| compound | space group | case | measured | theory | remark | result |
|---|---|---|---|---|---|---|
| CdZn5S6 | R3, rhombohedral | [11-20] axis strained uniaxially by +3% | - | HSE | - | calculated smallest direct gap 2.978 eV; elastic strain energy 4.611 meV/atom; axial stress under uniaxial loading (tensile positive) 2.528 GPa |
| UWN4 | P4/mmm, tetragonal | (001)-plane biaxial strain: +1.5% | - | HSE12 | - | D(E) averaged from about 0.2 eV below to about 0.2 eV above EF 0.091 states/eV per atom; elastic strain energy 11.51 meV/atom; mean in-plane stress σ∥ (positive = tensile) 11.34 GPa |
| CdHg2Zn2S5 | R3m, rhombohedral | under 8 GPa pressure | - | GGA-PBEsol | - | hole effective mass mh* harmonically averaged over directions 0.211 m_0 |
| Ba6Ni5O15 | R32, rhombohedral | under 9 GPa pressure | - | mBJ | - | total magnetic moment per atom 0.08 μB per atom |
| SrPdSb | P6_3/mmc, hexagonal | - | - | r²SCAN+SOC | - | E_form -1.00 eV per atom |
| MgCu2ZnO4 | Pmm2, orthorhombic | - | - | HSE | doubtful | maximum atom-resolved spin moment 0.690 Bohr magnetons |
| MoPtSi | Cmmm, orthorhombic | - | - | GGA-PBEsol | - | V/N 14.4 Å3/atom |
| Sc4Ge2N | I4/mmm | - | - | MVS | - | D(E) averaged from about 0.2 eV below to about 0.2 eV above EF 0.805 states/eV per atom |
| Ni3AgSn2Sb | Cm, monoclinic | (100)-plane biaxial strain: +1.5% | - | MACE-MPA-0 (machine-learned potential) | - | elastic strain energy 2.957 meV/atom; mean in-plane stress σ∥ (positive = tensile) 1.751 GPa |
| Pd7Cu2 | C2/m, monoclinic | - | - | EAM (force field) | - | B0 180 GPa |
| Sc4GeSe3 | P2/c | -2% biaxial strain in the (001) plane | - | r²SCAN | - | V/N 20.2 Å3/atom |
| Cs2MgGe | Cmcm | - | - | SOGGA | without LO-TO splitting | highest-frequency Γ mode without LO–TO splitting 325 cm^-1 |
| La2Cd6SiGe | Amm2 | - | - | r²SCAN | - | V/N 23.7 Å3/atom |
| N | P63/mmc | at 1 GPa | N2 (Pa-3): optical gap 8.5 eV (film, 6 K, VUV absorption) | HSE06+D3 | - | calculated electronic band gap 8.84 eV |
| MgZrCu | P4/nmm, tetragonal | - | - | LDA | - | D(E) averaged from about 0.2 eV below to about 0.2 eV above EF 0.475 states/eV per atom |
| Ni9InSn2 | P-6m2, hexagonal | - | - | PET-OMat-S (machine-learned potential) | - | V/N 14.1 Å3/atom |
| Ba2IrAl | R3m, rhombohedral | - | - | MACE-MPA-0 (machine-learned potential) | - | B0 15 GPa |
| ZnAl2SiN4 | I-42m, tetragonal | - | - | PET-MAD-S 1.6 (machine-learned potential) | - | elastic stiffness coefficient c44 187.7 GPa; Hill-averaged Poisson ratio 0.232; longitudinal acoustic velocity (polycrystalline average) 9.494 km/s; transverse sound velocity vt of the polycrystalline aggregate 5.610 km/s; Debye temperature (elastic) 849.6 K |
| PbH2S2 | P-3m1, trigonal | - | - | r²SCAN+rVV10 | - | B0 20 GPa |
| Pu2O3 (plutonium sesquioxide) | P-3m1, trigonal | [11-20] axis strained uniaxially by +3.6% | - | r²SCAN | doubtful | D(E) averaged from about 0.2 eV below to about 0.2 eV above EF 0.821 states/eV per atom; degree of spin polarisation around EF 100 % |
| ordered chalcopyrite zinc tin phosphide | - | (001)-plane biaxial strain: +1% | - | HSE | - | (001) out-of-plane strain -0.936 % |
| γ-gallium selenide | R3m, rhombohedral | [1-100] axis strained uniaxially by +2.4% | - | r²SCAN+D3(BJ) | - | elastic strain energy 4.090 meV/atom; axial stress under uniaxial loading (tensile positive) 2.232 GPa |
| Ti5Nb4Ir | P4/mmm, tetragonal | - | - | HSE | doubtful: it relaxed to a cell whose proportions differ from the given one's by over 8% | V/N 16.9 Å3/atom |
| BaTiO3 (barium titanate) | Amm2, orthorhombic | shear strain of +4.5% between the [010] and [100] directions | unstrained BaTiO3 (P4mm): smallest direct gap 3.05 eV (298 K, optical absorption) | revTPSS | doubtful | calculated smallest direct gap 1.728 eV |